{"compound": "ScO2 (scandium dioxide)", "space_group": "C2/m, #12", "system": "under biaxial strain of -2.4% in the (001) plane", "method": "PBEsol", "CBM effective mass [m_0]": 1.44}
{"compound": "Fe2AgSbTe4", "space_group": "Aem2, #39", "system": "under biaxial strain of -1.2% in the (001) plane", "method": "PBEsol+DMFT", "largest lasting magnetic moment of any d shell in the paramagnetic regime [μ_B]": 2.571, "maximum instantaneous local moment of a d shell [μ_B]": 2.736}
{"compound": "C4H10Se", "space_group": "P1, #1", "method": "rVV10", "directional harmonic mean hole mass ⟨1/mh*⟩⁻¹ [m_0]": 4.894}
{"compound": "Ga2NbV2", "space_group": "P4/mbm, #127", "system": "-2.4% uniaxial deformation along [110], cell otherwise fixed", "method": "PBEsol", "electronic DOS in a window of about ±0.2 eV centered on the Fermi energy [states/eV per atom]": 0.489, "energy difference ΔE with respect to the unstrained lattice [meV/atom]": 8.472, "uniaxial stress (tension positive) [GPa]": -8.039}
{"compound": "Ti3HfCN3", "space_group": "P4/mmm", "method": "GFN1-xTB (tight binding)", "single-crystal elastic constant C44 [GPa]": 91.36, "Poisson's ratio νH in the Hill approximation": 0.277, "polycrystalline P-wave velocity [km/s]": 6.864, "shear sound speed (polycrystalline) [km/s]": 3.812, "elastic Debye temperature θD [K]": 592.1}
{"compound": "La2Sc4As2S", "space_group": "Cm", "system": "-2.4% biaxial strain in the (001) plane", "method": "r2SCAN", "remark": "doubtful: the average over energy may be far from the value at the Fermi level itself, and can even change the other way", "electronic DOS in a window of about ±0.2 eV centered on the Fermi energy [states/eV per atom]": 0.833}
{"compound": "SbNO", "space_group": "I212121, #24", "method": "AFQMC", "E_coh [eV atom⁻¹]": 3.444}
{"compound": "Al3Ru2", "space_group": "I4/mmm, #139", "method": "revTPSS", "electronic DOS in a window of about ±0.2 eV centered on the Fermi energy [states/eV per atom]": 0.253}
{"compound": "Nb7Ta2", "space_group": "C2/m, #12", "system": "at p = 2 GPa", "method": "r2SCAN", "remark": "doubtful: the k-mesh, or the interpolation on it, may be too coarse", "cell parameter a [Å]": 13.69, "lattice parameter b [Å]": 4.643, "cell parameter along the c axis [Å]": 5.419}
{"compound": "Pd3Cu3C2", "space_group": "R32, #155", "system": "cell parameters taken from Cu3Ni3C2", "method": "r2SCAN", "electronic DOS in a window of about ±0.2 eV centered on the Fermi energy [states/eV per atom]": 0.393}
{"compound": "CdPb4S2Se3", "space_group": "R3m, #160", "method": "PBEsol", "volume per atom [Å³/atom]": 26.0}
{"compound": "TiS2 (titanium disulphide)", "system": "free-standing 2D crystal, +3% equibiaxial in-plane strain", "method": "SevenNet-l3i5 (machine-learned potential)", "lowest zone-center optical phonon frequency (negative if imaginary) [cm⁻¹]": 127.6}
{"compound": "In3Ni2", "space_group": "P-3m1, #164", "system": "[11-20] axis strained uniaxially by +1.5%", "method": "SevenNet-0 (machine-learned potential)", "volume per atom [Å³/atom]": 18.2, "experiment": "unstrained In3Ni2 (P-3m1): volume = 17.65 Å³/atom (diffraction)"}
{"compound": "CaB2O4 (calcium metaborate)", "space_group": "Cccm, #66", "method": "MS-PBEl", "calculated band gap [eV]": 6.09}
{"compound": "CoAg4", "space_group": "Ibam, #72", "method": "PBEsol", "spin polarisation in the vicinity of the Fermi level [%]": -56.95}
{"compound": "InF3 (indium trifluoride)", "space_group": "R-3c, #167", "system": "under biaxial strain of -2% in the (0001) plane", "method": "r2SCAN", "remark": "doubtful: the pseudopotential, basis or grid may have caused an error", "volume per atom [Å³/atom]": 14.2, "experiment": "unstrained InF3 (R-3c): volume = 15.19 Å³/atom (diffraction)"}
{"compound": "BeSiP2", "space_group": "Amm2, #38", "method": "PET-OMat-S (machine-learned potential)", "remark": "without LO-TO splitting", "top zone-centre optical mode [cm⁻¹]": 632}
{"compound": "Al5Ag3", "space_group": "Cm, #8", "method": "PET-MAD-S 1.6 (machine-learned potential)", "volume per atom [Å³/atom]": 16.3}
{"compound": "Sn2CrHf6", "space_group": "P-62m, #189", "method": "MACE-MPA-0 (machine-learned potential)", "volume per atom [Å³/atom]": 20.9}
{"compound": "Au4Ge", "space_group": "I4/m, #87", "method": "HISS+SOC", "electronic DOS in a window of about ±0.2 eV centered on the Fermi energy [states/eV per atom]": 0.244}
{"compound": "SiC (carborundum)", "space_group": "P-4m2, #115", "method": "PBEsol", "volume per atom [Å³/atom]": 10.5, "experiment": "SiC (R3m): volume = 10.33 Å³/atom (diffraction)"}
{"compound": "Bi2Au3KRb2", "space_group": "R-3m, #166", "system": "[0001]–[11-20] shear strain: +3%", "method": "TPSSh", "calculated Eg (direct) [eV]": 1.571}
{"compound": "CH3GeNO", "space_group": "Pnma", "system": "at 4 GPa", "method": "rVV10", "volume per atom [Å³/atom]": 10.3}
{"compound": "Cu2USi2", "space_group": "P4/nmm, #129", "method": "PET-OMat-S (machine-learned potential)", "remark": "without LO-TO splitting", "top zone-centre optical mode [cm⁻¹]": 362}
{"compound": "Li2ThBi2", "space_group": "P-3m1", "system": "at 3 GPa", "method": "TM", "volume per atom [Å³/atom]": 25.8}
{"compound": "C30H18", "space_group": "P21/c, #14", "system": "at p = 4 GPa", "method": "LDA", "CBM effective mass [m_0]": 1.54}
{"compound": "IrCuI6", "space_group": "C2/m, #12", "method": "optPBE-vdW", "remark": "doubtful: it includes the strain energy of another functional's geometry", "enthalpy of formation [eV atom⁻¹]": -0.39}
{"compound": "W3VNb2", "space_group": "P4/mmm, #123", "method": "HSE06", "volume per atom [Å³/atom]": 15.9}
{"compound": "NiCo4Ir3", "space_group": "P4mm, #99", "method": "MACE-MPA-0 (machine-learned potential)", "volume per atom [Å³/atom]": 12.4}
{"compound": "D0a Ni3Ta", "system": "-1.5% biaxial strain in (001), no Poisson relaxation", "method": "PET-OMAD-S (machine-learned potential)", "energy difference ΔE with respect to the unstrained lattice [meV/atom]": 9.216, "mean in-plane stress σ∥ (positive = tensile) [GPa]": -8.652}
{"compound": "Pb4SO3", "space_group": "P-43m", "system": "on the lattice of Ba4SO3", "method": "HSE06", "calculated Eg (direct) [eV]": 1.054}
{"compound": "La2Fe2O3S2", "space_group": "I4/mmm", "method": "v2-sregTM", "electronic DOS in a window of about ±0.2 eV centered on the Fermi energy [states/eV per atom]": 0.383, "spin polarisation in the vicinity of the Fermi level [%]": -13.53, "largest atomic spin magnetic moment [μ_B]": 3.368, "experiment": "ordered moment = 3.3 μB (anti-Sr2MnO2Mn2Sb2 type, tetragonal, for Fe, 1.8 K, neutron powder diffraction)"}